Calculated properties

Task: estimate the GGA-PBE result for Zn₂Hg₂S₃Se (Pmm2, no. 25) (uniaxial strain ε = +0.8% along [100]).
Answer: cell volume per atom 24 A^3/atom

Q: What does PBE0 give for CdHg5S6 (Pm) (-2.25% biaxial strain in the (001) plane)?
A: The computed minimum direct band gap is 1.213 eV.

Task: estimate the r²SCAN result for GaAlN₂ (Pmc2₁, no. 26) (uniaxial strain ε = -1% along [010]).
Answer: effective mass of electrons 0.26 mₑ

Task: estimate the GFN1-xTB (tight binding) result for Ga2O3 (R-3) (+2.4% uniaxial strain along [0001]).
Answer: E(ε) − E(0) 2.777 meV/atom and uniaxial stress σ (positive in tension) 3.441 GPa

Q: What does LDA give for TiMoCo₄ (P6̄m2, no. 187)?
A: The magnetic moment per atom is 0.3 μB per atom.

Task: estimate the PBE0@PBE result for a sheet of Bi4SSe3Te2.
Answer: computed minimum direct band gap 2.186 eV

Task: estimate the PBE+D3(BJ) result for Nb₄S₅Se₃ (P3m1, no. 156) ((0001)-plane biaxial strain: +1%).
Answer: computed band gap 0.0 eV

Q: What does PET-MAD-S 1.6 (machine-learned potential) give for Pb₂ZrTiO₆ (R3m, no. 160) (-3% strain along the [0001] axis, no transverse cell relaxation)?
A: The E(ε) − E(0) is 8.212 meV/atom and the uniaxial stress σ (positive in tension) is -6.670 GPa.

Q: What does GGA-PBE give for MgO (P42/mnm) (-1% uniaxial strain along [001])?
A: The cell volume per atom is 13 A^3/atom.
As measured, unstrained MgO (Fm-3m) has a volume of 9.34 Å³/atom (diffraction).

Task: estimate the HSE03 result for Hf₃TiS₃Se₅ (P3m1, no. 156) (same cell size and shape as Hf₃ZrS₃Se₅).
Answer: computed minimum direct band gap 0.702 eV

Task: estimate the rev-vdW-DF2 result for As₂FeAlO₆ (Pmm2, no. 25).
Answer: cell volume per atom 12 A^3/atom

Task: estimate the GGA-PBEsol result for a 2D sheet of AlTaSe₂Te₂ (uniaxial ε = +3% along the shortest lattice translation).
Answer: in-plane transverse strain -0.976 %

Task: estimate the GGA-PBE result for ZrSi₅N₈ (I4̄, no. 82) (uniaxial strain ε = -1.6% along [100]).
Answer: cell length c 6.633 Å, calculated density 3.817 g/cm³, average nearest-neighbor distance 1.767 Å, shortest N nearest-neighbour distance 1.709 Å, longest N bond length in the first coordination shell 1.830 Å and mean lateral strain ε_lat 0.609 %

Task: estimate the PET-OMAD-S (machine-learned potential) result for YSc6InN8 (Cmmm).
Answer: frequency of the lowest Γ-point optical mode (negative values denote imaginary frequencies) 130.9 cm-1

Q: What does GGA-PBEsol give for tetragonal BaFe₂As₂ ((001)-plane biaxial strain: +3%)?
A: The density of states within about 0.2 eV of the Fermi energy is 0.506 states/eV per atom, the E(ε) − E(0) is 13.53 meV/atom and the average in-plane normal stress (+ tensile, − compressive) is 3.967 GPa.

Q: What does r²SCAN give for In₂AlGaN₃As (Cm, no. 8)?
A: The mean distance between the nitrogen site and the 4 closest atoms is 2.085 Å.

Task: estimate the GGA-PBEsol result for Ir₂Sb (Fm3̄m, no. 225).
Answer: calculated density 15.53 g/cm³, average nearest-neighbor distance 2.600 Å, lattice constant a 6.004 Å and mean distance between the antimony site and the 8 closest atoms 2.600 Å

Task: estimate the rVV10 result for GeBi₂Sb₂Se₇ (P3m1, no. 156) ((0001)-plane biaxial strain: -0.5%).
Answer: E(ε) − E(0) 0.375 meV/atom and average in-plane normal stress (+ tensile, − compressive) -0.427 GPa

Q: What does optB88-vdW give for WTaSe₂Te₂ (P3m1, no. 156) (pressurized to 2 GPa)?
A: The density of states within about 0.2 eV of the Fermi energy is 0.509 states/eV per atom.

Task: estimate the GGA-PBEsol result for Ba2HgMgO4 (P4/mmm) (remark: doubtful).
Answer: mh* (harmonic average over directions) 1.600 mₑ

Task: estimate the PBE+D3(BJ) result for NbWS₃Se (P3m1, no. 156).
Answer: E_f -1.0 eV atom⁻¹

Task: estimate the LDA result for CaTaNb₂O₆ (Amm2, no. 38) (remark: doubtful).
Answer: density of states within about 0.2 eV of the Fermi energy 0.307 states/eV per atom

Task: estimate the PET-MAD-S 1.6+D3(BJ) (machine-learned potential) result for Ru4Ge3Si (R3).
Answer: cell volume per atom 14 A^3/atom

Task: estimate the LDA result for TiNbCo4 (F-43m).
Answer: density of states within about 0.2 eV of the Fermi energy 1.499 states/eV per atom and largest single-site spin moment (m_max) 0.000 Bohr magnetons